Formula	Space group	measured	Functional	Volume per atom [A^3/atom]
YCrO4	I41/amd	volume 13.17 Å³/atom (diffraction)	LDA	12.6
CaTaO2N	Pmc21	-	PBE+D3	12.3
alpha-lithium orthoborate	-	volume 8.74 Å³/atom (diffraction)	revPBE	9.3
Bi12TiO20	I23	volume 16.09 Å³/atom (293 K, diffraction)	RPBE	17.7